DFT results

We ran HSE06@PBE on alpha-B (R-3m, No. 166) (external pressure of 5 GPa) and found that its computed lowest direct band-gap energy E<sub>dir</sub> is 2.165 eV. As measured, B (amorphous) has a smallest direct gap of 2.08 eV (298 K, onset of direct absorption, tentative assignment, 0.37 um film, optical absorption). When ceria (CeO<sub>2</sub>) (external pressure of 2.5 GPa) is calculated with PBEsol, the a is 5.375 angstrom, the mass density is 7.361 g/cm3, the mean NN distance is 2.328 angstrom, the minimum distance from O to its nearest neighbors is 2.328 angstrom, the maximum first-shell bond length around oxygen is 2.328 angstrom and the volume change is -1.245 %. As measured, CeO2 (fluorite, Fm-3m) at ambient pressure has a = 5.42 Å (high-surface-area catalyst powder aged at 600 C) and a density of 7.13 g/cm³. When hexagonal TaMoC<sub>2</sub> (P-6m2, No. 187) is calculated with SevenNet-l3i5 (machine-learned potential), the frequency of the lowest Γ-point optical mode (negative values denote imaginary frequencies) is 145.6 cm^-1. When hexagonal close-packed Y (external pressure of 4.5 GPa) is calculated with PBEsol, the in-plane ρλ product is 12.19 10⁻¹⁶ Ω m² and the (ρλ)_c is 5.446 10⁻¹⁶ Ω m². We ran PBEsol on cubic CsAu (Pm-3m, No. 221) (+0.8% (110) biaxial strain) and found that its bulk elastic modulus is 14 GPa. When KI (Fm-3m) is calculated with PBEsol, the longitudinal sound velocity v<sub>l</sub> (polycrystalline) is 2.519 km/s, the polycrystalline shear wave velocity is 1.380 km/s and the Debye characteristic temperature from elastic data is 130.6 K. When KI (Fm-3m) is measured, the longitudinal speed of sound is 2.536 km/s (rock salt, single crystal, 295 K, Hill average of single-crystal constants, ultrasonic pulse), the transverse speed of sound is 1.387 km/s (rock salt, single crystal, 298 K, Hill average of single-crystal constants, ultrasonic pulse) and the Debye temperature is 132 K (limit as T approaches 0 K). We ran PBEsol on α-LiGaO<sub>2</sub> (R-3m, No. 166) and found that its shear modulus (VRH average) is 81.39 GPa, its Young's modulus (Voigt–Reuss–Hill average) is 202.8 GPa, its c<sub>11</sub> is 334.2 GPa, its c<sub>12</sub> is 98.16 GPa and its c<sub>13</sub> is 42.39 GPa. When Ti (P6/mmm) (at 12 GPa) is calculated with PBE, the ⟨v<sub>F</sub>⟩ is 2.639 10⁵ m/s. We ran GW (G₀W₀@PBE) on cubic diamond (C) (external pressure of 3 GPa) and found that its computed band gap is 5.58 eV. Measurements on C (diamond, Fd-3m) at ambient pressure find a band gap of 5.47 eV. We ran PBEsol on trigonal TiTaC (P3m1, No. 156) and found that its DOS near E<sub>F</sub> (about ±0.2 eV) is 0.967 states/eV per atom, its ⟨v<sub>F</sub>⟩ is 2.702 10⁵ m/s, its intraband plasma frequency ω<sub>p</sub> (isotropic average) is 4.368 eV, its unscreened plasma energy in the basal plane is 4.344 eV, its c-axis Drude plasma frequency is 4.415 eV and its product of resistivity and electron mean free path, averaged over directions is 7.991 10⁻¹⁶ Ω m². We ran PBE on rhombohedral ScGaN<sub>2</sub> (R-3m, No. 166) (-1% (0001) biaxial strain) and found that its E<sub>strain</sub> is 3.460 meV/atom and its average in-plane stress (tensile positive) is -5.037 GPa. We ran PET-OMat-S+D3(BJ) (machine-learned potential) on tetragonal Al<sub>2</sub>PSb (P-4m2, No. 115) (uniaxial strain ε = +2.4% along [110]) and found that its average volume per atom is 24.5 Å^3/atom. We ran HSE03 on tetragonal YScGa<sub>2</sub>N<sub>4</sub> (P4mm, No. 99) (using the YScIn<sub>2</sub>N<sub>4</sub> cell parameters) and found that its computed lowest direct band-gap energy E<sub>dir</sub> is 0.911 eV. When Zr3CN2 (P-3m1) is calculated with PET-MAD-S 1.6 (machine-learned potential), the c<sub>44</sub> is 169.2 GPa, the Hill-averaged Poisson ratio is 0.220, the longitudinal sound velocity v<sub>l</sub> (polycrystalline) is 7.708 km/s, the polycrystalline shear wave velocity is 4.618 km/s and the Debye characteristic temperature from elastic data is 655.8 K. We ran PW91 on fluorite-type AuIn<sub>2</sub> (-1% (001) biaxial strain) and found that its computed band gap is 0.00 eV. In experiments on unstrained AuIn2 (Fm-3m), the band gap is 0 eV (a metal, no gap). We ran r2SCAN on IrAgCu2 (P3m1) and found that its DOS near E<sub>F</sub> (about ±0.2 eV) is 0.630 states/eV per atom, its ⟨v<sub>F</sub>⟩ is 5.128 10⁵ m/s, its intraband plasma frequency ω<sub>p</sub> (isotropic average) is 6.904 eV, its unscreened plasma energy in the basal plane is 7.497 eV, its c-axis Drude plasma frequency is 5.528 eV and its product of resistivity and electron mean free path, averaged over directions is 7.988 10⁻¹⁶ Ω m².